First-principles data

Pu2Ni3Si in P63/mmc by DFT (r2SCAN) => spin polarisation of the current, negative for the minority spin 0.00 %, lowest plasma frequency of any direction 1.46 eV, highest plasma frequency of any direction 1.83 eV, resistivity times mean free path 29.8 10⁻¹⁶ Ω m², resistivity times mean free path, along the best axis 24.8 10⁻¹⁶ Ω m², resistivity times mean free path, along the worst axis 33.1 10⁻¹⁶ Ω m²
LaCu2In in Fm-3m by DFT (r2SCAN) => density 7.86 g/cm³, energy above competing phases 68 meV/atom, cohesive energy 3.82 eV/atom, states at Fermi level 0.35 per eV per atom
Ruddlesden–Popper Sr3Ti2O7 in I4/mmm by the study of doping limits (r2SCAN, against HSE06's band edges) => p-type doping limit above the valence-band top 1.29 eV
Nb3AsTe3 in P63/m by DFT-PBEsol => formation energy -0.59 eV/atom
CuAlGeSe4 in I-4 by r2SCAN+rVV10 => formation energy -0.56 eV/atom
θ-alumina by DFT-PBEsol => volume 9.4 Å³/atom; vs experimental value: volume 9.37 Å³/atom (diffraction)
AlTeI in P21/c by hybrid DFT (HSE06) => formation energy -0.70 eV/atom
CuMg2GaS4 in I-42m by DFT (r2SCAN) => electronic permittivity by r2SCAN 5.22
Sc4NiGe8 in Pmm2 by DFT (r2SCAN) => shear modulus 57 GPa, Young's modulus 142 GPa
Hf4C3 in R-3m by DFT-PBEsol => computed band gap 0.00 eV
YHf3N4 in P63/mmc, interstitial hydrogen by DFT (r2SCAN) => binding energy of one added H atom -0.18 eV, volume that one added H atom takes up 3.7 Å³, change of the cell's net moment with one H atom added 0.00 μB
La2ZnO4 in Pnma by DFT (r2SCAN) => volume 17.2 Å³/atom
ScTi2Co3 in P4/mmm, (110) slab by DFT (r2SCAN) => work function 4.10 eV
BaNb7O9 in P4/mmm by DFT-PBEsol => volume 12.7 Å³/atom; vs experimental value: volume 12.86 Å³/atom (diffraction)
Pd9GaSn2 in I4mm, interstitial fluorine by DFT (r2SCAN) => binding energy of one added F atom 0.73 eV, volume that one added F atom takes up 16.5 Å³, change of the cell's net moment with one F atom added 0.00 μB
Mn3Ge in Cmcm by DFT (r2SCAN) => bulk modulus 74 GPa; vs experimental value: Mn3Ge (hexagonal, P63/mmc): bulk modulus 66 GPa (resonant ultrasound spectroscopy)
Ba2MnZn2As2O2 in I4/mmm, (105) surface by DFT (r2SCAN) (remark: on (105), N next to Mn, H to Mn and O) => barrier to splitting adsorbed NH3 in r2SCAN 0.24 eV, transition-state energy for splitting NH3 in r2SCAN -0.419 eV
Cd3Te2Se in Imm2 by r2SCAN+rVV10 => shear modulus 14 GPa, Young's modulus 38 GPa
ordered PbTe0.5Se0.5 in R-3m, (10-14) slab by r2SCAN+rVV10 => ionization energy 4.69 eV
orthorhombic perovskite NdVO3 by hybrid DFT (HSE06) (remark: 4f moments left out) => largest atomic moment 1.50 μB, magnetisation 0.00 T, lead of parallel spins over the best other order -26 meV per magnetic atom
ThAu2In in Fm-3m by r2SCAN+rVV10 => net magnetic moment 0.00 μB/atom
ordered K0.5Na0.5BiTi2O6 in R3, (10-11) slab by DFT (r2SCAN) => surface energy 0.79 J/m2
PbAc4Se3 in I4/mmm by r2SCAN+rVV10 => net magnetic moment 0.00 μB/atom
magnesium tantalate in P42/mnm by DFT (r2SCAN) (remark: without LO-TO splitting) => highest zone-center phonon frequency 890 cm-1
2H-tungsten diselenide by r2SCAN+D4 => barrier to sliding 2.55 meV/Å², barrier to sliding, at the harder gap if there are two 2.55 meV/Å²
Ca7MgIr16O48 in P-1 by DFT (r2SCAN) => computed band gap 0.43 eV
Ta2CN in P4/mmm, (001) slab by DFT (r2SCAN) (remark: on the TaN side of (001), N next to Ta, H to N) => energy of NH3's fragments side by side in r2SCAN -0.11 eV
BaHgO2 in R-3m, (01-12) slab by band alignment (HSE06, as a correction to r2SCAN+rVV10) => margin for making hydrogen at pH 7 by HSE06 2.53 eV, margin for making oxygen at pH 7 by HSE06 0.22 eV, limiting margin for splitting neutral water by HSE06 at the most stable face 0.22 eV
CuMn2O5 in C2/c, (10-1) slab by r2SCAN+U (remark: perhaps lowered by a distortion) => surface energy 1.26 J/m2
Sc5Te2 in Cmcm by DFT-PBEsol => bulk modulus 73 GPa
Ga6Si5 in R-3c by DFT (r2SCAN) => volume 18.9 Å³/atom
NaLa12Ag3Ge4S28 in P3 by r2SCANh => net magnetic moment 0.00 μB/atom